Simulation summary

Formula & Symmetry & System & measured & Functional & Remark & Result \\
\hline
monoclinic AlTaO$_4$ (aluminum tantalate) & C2/m, monoclinic & - & volume = 11.73 Å³/atom (diffraction) & DFT (LDA) & - & volume 11.5 Å³/atom \\
HfO2 & Pbca & (001) surface, 10.1 Å film & bulk HfO2 (phase not stated): band gap = 5.65 eV (indirect) & DFT-r2SCAN & - & theoretical band gap 4.21 eV \\
trigonal MoS$_3$TeZr & P3m1, trigonal & neutral sulfur vacancy (site 1 of 6), 36-atom cell & - & PBE+D3(BJ) & doubtful: the average over energy may be far from the value at the Fermi level itself, and can even change the other way & density of states within about 0.4 eV of the Fermi level 0.252 states/eV per atom \\
orthorhombic FeMnNi & Pmmm, orthorhombic & (110)-oriented surface, 4.0 Å film & - & DFT-PBEsol & doubtful & surface energy 2.67 J/m2 \\
monoclinic ordered Ba$_{0.5}$Sr$_{0.5}$Zr$_{0.5}$Ti$_{0.5}$O$_3$ & Pm, monoclinic & - & - & rev-vdW-DF2 & doubtful: it includes the strain energy of another functional's geometry & energy of mixing from BaSrTi2O6 and BaSrZr2O6 in the Amm2 structure 14.29 meV/atom \\
NiTe (nickel(II) telluride) & - & slab cut parallel to the (10$\bar{1}$0) plane, about 10 Å thick, with S for the outermost Te & - & DFT (LDA) & - & density of states within about 0.2 eV of the Fermi level 0.653 states/eV per atom \\
rhombohedral C$_5$MoSi$_4$ & R3m, rhombohedral & neutral carbon antisite on the silicon site (site 4 of 4), 40-atom cell & - & DFT-PBEsol & - & mean outward shift of the defect site's first shell of neighbours -0.223 Å; largest shift of a host atom 0.367 Å \\
orthorhombic SiO$_2$ (silica) & Pna2$_1$, orthorhombic & (010)-oriented surface, 10.7 Å film & SiO2 (amorphous): mean surface energy = 0.259 J/m² (296 K, surface enthalpy, dried precipitated silica gel, heat of solution calorimetry) & PET-OMAD-S (machine-learned potential) & - & surface energy 1.99 J/m2 \\